First-principles data

Measurements on MnTiF6 (VF3 type, R-3c) find a density of 3.09 g/cm³ (powder, X-ray density). When MnTiF6 (Fm-3m) is calculated with HSE, the lattice constant a is 7.953 Å, the density is 2.862 g cm⁻³, the mean nearest-neighbour distance is 1.896 Å, the minimum first-shell distance around Ti is 1.865 Å and the largest Ti–ligand distance in the first coordination shell is 1.865 Å.

We ran r²SCAN on La5Au (P4/mmm) and found that its lattice constant a is 3.800 Å, its c is 13.84 Å, its density is 7.406 g cm⁻³, its mean nearest-neighbour distance is 3.472 Å and its mean bond length at the Au site for 8-fold coordination is 3.241 Å.

In experiments on unstrained MgCN2 (R-3m), a = 3.273, c = 14.128 Å (powder X-ray diffraction). We ran r²SCAN on MgCN2 (R-3m) ((0001) in-plane biaxial strain of +1%) and found that its lattice constant a is 3.297 Å, its c is 14.08 Å, its density is 2.417 g cm⁻³, its mean nearest-neighbour distance is 1.471 Å, its minimum first-shell distance around C is 1.224 Å and its largest C–ligand distance in the first coordination shell is 1.224 Å.

Experimentally, unstrained Sn (β (white), I41/amd) has a density of 7.31 g/cm³ (293 K). Experimentally, unstrained Sn (βSn, I41/amd) has a = 5.831, c = 3.182 Å (in Ni-P-Sn multiphase sample, may dissolve Ni, XRD). When white tin (Sn) (uniaxial strain ∥ [110]: -1.5%) is calculated with r²SCAN, the lattice constant a is 5.829 Å, the c is 3.226 Å, the density is 7.194 g cm⁻³, the mean nearest-neighbour distance is 3.024 Å, the minimum first-shell distance around Sn is 3.024 Å and the largest Sn–ligand distance in the first coordination shell is 3.226 Å.

We ran r²SCAN on Mg2Zn3O5 (Imm2) and found that its lattice constant a is 3.226 Å, its unit-cell parameter b is 16.07 Å, its c is 4.554 Å, its density is 4.566 g cm⁻³ and its mean nearest-neighbour distance is 1.967 Å.

We ran r²SCAN on Cu2ZnHfS2Te2 (Fmm2) (at 4 GPa) and found that its lattice constant a is 8.166 Å, its unit-cell parameter b is 7.967 Å, its c is 10.95 Å, its density is 6.435 g cm⁻³, its mean nearest-neighbour distance is 2.356 Å and its average distance from the Hf site to its 4 nearest neighbors is 2.557 Å.

Measurements on CuSiO3 (orthorhombic, CuGeO3 type, Pmma) find a = 8.774, b = 2.833, c = 4.636 Å (powder, standard setting, X-ray diffraction, on the paper's own axes). When CuSiO3 (Pmma) (+1.5% uniaxial strain along [010]) is calculated with r2SCAN+D3(BJ) (remark: not the ground state), the lattice constant a is 8.621 Å, the unit-cell parameter b is 2.871 Å, the c is 4.574 Å, the density is 4.096 g cm⁻³, the mean nearest-neighbour distance is 1.686 Å and the minimum first-shell distance around Si is 1.615 Å.

When ThTlInF6 (P-6) ((0001) in-plane biaxial strain of +3%) is calculated with r²SCAN, the lattice constant a is 7.059 Å, the c is 3.788 Å, the density is 6.758 g cm⁻³, the mean nearest-neighbour distance is 2.469 Å, the minimum first-shell distance around In is 2.816 Å and the largest In–ligand distance in the first coordination shell is 3.076 Å.

We ran r²SCAN on TiNbSi2 (C2/m) and found that its lattice constant a is 5.723 Å, its unit-cell parameter b is 7.536 Å, its c is 2.893 Å, its density is 5.388 g cm⁻³, its mean nearest-neighbour distance is 2.595 Å and its β (conventional cell) is 103.3 deg.

When CaMgZn2Al (I-4m2) ((001) in-plane biaxial strain of +0.75%) is calculated with r²SCAN, the lattice constant a is 4.315 Å, the c is 11.14 Å, the density is 3.555 g cm⁻³, the mean nearest-neighbour distance is 2.701 Å, the minimum first-shell distance around Zn is 2.444 Å and the largest Zn–ligand distance in the first coordination shell is 2.665 Å.

When Nb2PtNi (Cmmm) is calculated with r²SCAN, the lattice constant a is 5.489 Å, the unit-cell parameter b is 5.498 Å, the c is 4.018 Å, the density is 12.04 g cm⁻³, the mean nearest-neighbour distance is 2.744 Å and the mean bond length at the Ni site for 12-fold coordination is 2.778 Å.

Experiment gives LiTaO3 (trigonal, R3c) a density of 7.45 g/cm³ (single crystal, 298 K). When LiTaO3 (P-1) is calculated with r²SCAN, the lattice constant a is 5.082 Å, the unit-cell parameter b is 5.159 Å, the c is 5.316 Å, the density is 6.392 g cm⁻³, the mean nearest-neighbour distance is 1.960 Å and the mean bond length at the Ta site for 6-fold coordination is 1.992 Å.

We ran r²SCAN on ordered GaAs0.5Sb0.5 (P-4m2) ((001) in-plane biaxial strain of +2.25%) and found that its lattice constant a is 4.273 Å, its c is 11.54 Å, its density is 5.296 g cm⁻³, its mean nearest-neighbour distance is 2.564 Å, its minimum first-shell distance around Ga is 2.518 Å and its largest Ga–ligand distance in the first coordination shell is 2.639 Å.

We ran r²SCAN on LiPtIn2 (Fm-3m) and found that its lattice constant a is 6.543 Å, its density is 10.23 g cm⁻³ and its mean nearest-neighbour distance is 2.833 Å.

When ordered Rb2S0.5Se0.5 (P4/mmm) is calculated with r²SCAN, the lattice constant a is 5.589 Å, the c is 7.920 Å, the density is 3.040 g cm⁻³ and the mean nearest-neighbour distance is 3.404 Å.

We ran r²SCAN on Ge2BiSbTe5 (Cm) and found that its lattice constant a is 13.68 Å, its unit-cell parameter b is 6.130 Å, its c is 9.643 Å, its density is 6.257 g cm⁻³, its mean nearest-neighbour distance is 2.813 Å and its β (conventional cell) is 133.0 deg.

When TaPt (Pmma) (-2% uniaxial strain along [001]) is calculated with r²SCAN, the lattice constant a is 4.678 Å, the unit-cell parameter b is 2.801 Å, the c is 4.900 Å, the density is 19.45 g cm⁻³, the mean nearest-neighbour distance is 2.801 Å and the minimum first-shell distance around Ta is 2.801 Å.

We ran r²SCAN on AlB3N4 (P-43m) and found that its lattice constant a is 3.823 Å, its density is 3.430 g cm⁻³, its mean nearest-neighbour distance is 1.639 Å, its minimum first-shell distance around Al is 1.774 Å and its largest Al–ligand distance in the first coordination shell is 1.774 Å.

Experimentally, ZnSe (F-43m) has a density of 5.27 g/cm³ (300 K). We ran r²SCAN on ZnSe (Cmc21) and found that its lattice constant a is 4.000 Å, its unit-cell parameter b is 6.926 Å, its c is 6.571 Å, its density is 5.266 g cm⁻³, its mean nearest-neighbour distance is 2.453 Å and its mean bond length at the Zn site for 4-fold coordination is 2.454 Å.

When Zr2Mo2CN (P2/m) is calculated with GGA-PBEsol, the lattice constant a is 4.928 Å, the unit-cell parameter b is 3.151 Å, the c is 5.399 Å, the density is 7.945 g cm⁻³, the mean nearest-neighbour distance is 2.140 Å and the β (conventional cell) is 93.22 deg.

We ran r²SCAN on Ga6As5Sb (Pmm2) and found that its lattice constant a is 4.066 Å, its unit-cell parameter b is 12.21 Å, its c is 5.730 Å, its density is 5.342 g cm⁻³ and its mean nearest-neighbour distance is 2.469 Å.

When ScPt2Ni (Cmmm) is calculated with r²SCAN, the lattice constant a is 5.567 Å, the unit-cell parameter b is 5.568 Å, the c is 3.807 Å, the density is 13.90 g cm⁻³, the mean nearest-neighbour distance is 2.738 Å and the mean bond length at the Sc site for 12-fold coordination is 2.753 Å.

Experimentally, unstrained RbScO2 (β, P63/mmc) has a = 3.25, c = 12.79 Å (X-ray diffraction). We ran r²SCAN on RbScO2 (P63/mmc) (uniaxial strain ∥ [1-100]: -1%) and found that its lattice constant a is 3.228 Å, its c is 12.80 Å, its density is 4.639 g cm⁻³, its mean nearest-neighbour distance is 2.317 Å, its minimum first-shell distance around O is 2.148 Å and its largest O–ligand distance in the first coordination shell is 2.163 Å.

We ran r²SCAN on Hf2MoPd (P4/mmm) and found that its lattice constant a is 3.323 Å, its c is 6.543 Å, its density is 12.85 g cm⁻³ and its mean nearest-neighbour distance is 2.847 Å.